Computed values

With PBEsol, we obtain for monoclinic ordered Hf<sub>1.75</sub>Zr<sub>0.25</sub>O (space group No. 8) a speed of sound (longitudinal, polycrystalline) of 5.081 km s⁻¹, a shear sound speed (polycrystalline) of 2.976 km s⁻¹ and a Debye characteristic temperature from elastic data of 398.2 K. With rVV10, we obtain for Cu2TiCl6 (space group R3) a single-crystal elastic constant C33 of 34.43 GPa, a single-crystal elastic constant C44 of 5.05 GPa and a ν (Hill average) of 0.329. With LDA, we obtain for tetragonal Hf<sub>4</sub>AgZn (space group No. 123) a cell volume per atom of 18.6 Å³ per atom. Calculations on hexagonal W<sub>3</sub>Te<sub>4</sub> (space group No. 176) (+3% uniaxial strain along [1-100]) with PET-OMat-S (machine-learned potential) (remark: without LO-TO splitting) yield a highest-frequency Γ mode without LO–TO splitting of 200 cm-1. Calculations on triclinic InBi<sub>3</sub>Sb<sub>4</sub>O<sub>12</sub> (space group No. 1) with r2SCAN yield a one-third of the trace of the high-frequency dielectric tensor of 4.896 and a static refractive index n(0) averaged over directions of 2.213. With PBE0, we obtain for orthorhombic ordered Cd<sub>0.5</sub>Zn<sub>0.5</sub>S<sub>0.5</sub>Se<sub>0.5</sub> (space group No. 25) (+2.4% biaxial strain in the (001) plane, other dimensions held) a computed band gap of 2.54 eV. Measurements on Cd0.5Zn0.5S0.5Se0.5 (wurtzite, P63mc) find a band gap of 2.43 eV (film, 300 K, optical transmission). Calculations on trigonal Ga<sub>6</sub>P<sub>2</sub>As<sub>3</sub>Sb (space group No. 156) with r2SCAN yield a cell volume per atom of 22.9 Å³ per atom. Calculations on Pb4CdS3Se2 (space group I4mm) with HSE06 yield a formation energy per atom of -0.57 eV atom⁻¹. With EAM (force field), we obtain for cubic PdCu<sub>2</sub>Al (space group No. 216) a frequency of the lowest Γ-point optical mode (negative values denote imaginary frequencies) of 144.6 cm-1. With BEEF-vdW, we obtain for AgCuGa2Te3S (space group Cm) a computed band gap of 0.00 eV. Calculations on trigonal TaCrC (space group No. 156) with HSE06 yield a single-crystal elastic constant C13 of 143.7 GPa, a single-crystal elastic constant C33 of 517.9 GPa, a single-crystal elastic constant C44 of 108.3 GPa, a ν (Hill average) of 0.263, a speed of sound (longitudinal, polycrystalline) of 6.377 km s⁻¹ and a shear sound speed (polycrystalline) of 3.616 km s⁻¹. Calculations on η-Mn3N2 (space group I4/mmm) (+1.5% biaxial strain in the (001) plane) with r²SCAN+rVV10 yield a magnetic moment per atom of 0.00 μ_B/atom.